DFT results

Ca2V2N3 [C2/m], on the lattice of Ca2Fe2N3 by r²SCAN → DOS within ~0.2 eV of EF 0.312 states/eV per atom
BeO [P42/mnm] by PET-OMAD-S+D3(BJ) (machine-learned potential) → mean atomic volume 7 Å³/atom; vs experiment: volume = 6.97 Å³/atom (diffraction)
SrBaF2 [No. 166] by MS-B86bl → mean atomic volume 30 Å³/atom
4H-GeC by r2SCAN+D3(BJ)-ATM → mean atomic volume 12 Å³/atom
C34H28N4 [No. 12], at 6 GPa by LDA → mean atomic volume 7 Å³/atom; vs experiment: C34H28N4 (C2/m) at ambient pressure: volume = 10.25 Å³/atom (296 K, diffraction)
SnPt3S4Se4 [P3m1] by HSE06+D3(BJ) (remark: doubtful: it includes the strain energy of another functional's geometry) → heat of formation -0.5 eV per atom
Zr3HfS3Se5 [No. 8], at 2 GPa by GFN1-xTB (tight binding) (remark: doubtful: it relaxed to a cell whose proportions differ from the given one's by over 8%) → mean atomic volume 23 Å³/atom
AuBSe2 [I-42d] by HSE06 → heat of formation 0.0 eV per atom
SnPtCd2 [No. 36], +1% uniaxial strain along [001], other dimensions held by optB88-vdW → DOS within ~0.2 eV of EF 0.351 states/eV per atom
Zn4RhIrSr2 [No. 38] by r²SCAN → mean atomic volume 21 Å³/atom
MoW2Si2 [No. 127] by r2SCAN+SOC → heat of formation 0.0 eV per atom
CuZn7 [No. 69] by HSE06 → lowest zone-centre optic mode frequency (negative when imaginary) 80.71 1/cm
PdYbAs [No. 189] by PBEsol (remark: doubtful: the pseudopotential, basis or grid may have caused an error) → mean atomic volume 18 Å³/atom
GaInSc2N4 [No. 38] by r²SCAN → theoretical band gap 1.9 eV
face-centered cubic W by GW (G₀W₀@PBEsol) → theoretical band gap 0.0 eV; vs experiment: W (Im-3m): band gap = 0 eV (a metal, no gap)
Ba4SbTe2I [No. 139] by mBEEF → mean atomic volume 45 Å³/atom